When Au3 Cu1 Mg2 (Cmmm) is calculated with r²SCAN, the length of lattice vector a is 4.503 Å, the b-axis lattice constant is 13.52 Å, the c-axis lattice parameter is 6.447 Å, the mass per unit volume is 11.90 g/cc, the average nearest-neighbor distance ⟨dNN⟩ is 2.726 Å and the minimum nearest-neighbour distance is 2.693 Å. When In3GaTe4 (Cm) is calculated with r2SCAN+D3(BJ), the length of lattice vector a is 7.360 Å, the b-axis lattice constant is 4.255 Å, the c-axis lattice parameter is 17.81 Å, the mass per unit volume is 5.557 g/cc, the average nearest-neighbor distance ⟨dNN⟩ is 2.749 Å and the average nearest-neighbor distance around Te (CN = 3) is 2.805 Å. We ran r2SCAN+D3(BJ) on vanadium incorporated on the Mo sublattice (site 2 of 2) in Mo2 S6 Ti1 (Cm) (1 out of 6) and found that its length of lattice vector a is 12.18 Å, its b-axis lattice constant is 3.214 Å, its c-axis lattice parameter is 9.579 Å, its mean dopant-site bond length (CN = 6) is 2.371 Å and its relative change in mean atomic volume is -0.088 %. When the Cd_In defect in In1 Sc2 Se1 (P63/mmc) (1 out of 8) is calculated with r²SCAN, the length of lattice vector a is 3.688 Å, the c-axis lattice parameter is 15.29 Å, the mean dopant-site bond length (CN = 6) is 3.067 Å and the relative change in mean atomic volume is 0.043 %. Experimentally, YTaO4 (C2/c) has b = 10.922 Å (powder X-ray diffraction, on the paper's own axes). We ran GGA-PBEsol on M-YTaO4 (C2/c) and found that its length of lattice vector a is 6.937 Å, its b-axis lattice constant is 10.90 Å and its c-axis lattice parameter is 5.042 Å. We ran GGA-PBEsol on Mg1 S1 Se7 Zn7 (Cm) and found that its length of lattice vector a is 11.26 Å, its b-axis lattice constant is 7.964 Å and its c-axis lattice parameter is 9.761 Å. We ran r²SCAN on the Hg_Ag defect in Ag1 Ca2 Mg3 (P63/mmc) (1 out of 6) and found that its length of lattice vector a is 6.101 Å, its c-axis lattice parameter is 9.677 Å, its mean dopant-site bond length (CN = 6) is 3.002 Å and its relative change in mean atomic volume is 0.142 %. When As substituting for P in Ga3NP2 (Imm2) (1 in 10) is calculated with r²SCAN, the length of lattice vector a is 3.642 Å, the b-axis lattice constant is 10.98 Å, the c-axis lattice parameter is 5.107 Å, the mean dopant-site bond length (CN = 4) is 2.399 Å and the relative change in mean atomic volume is 0.792 %.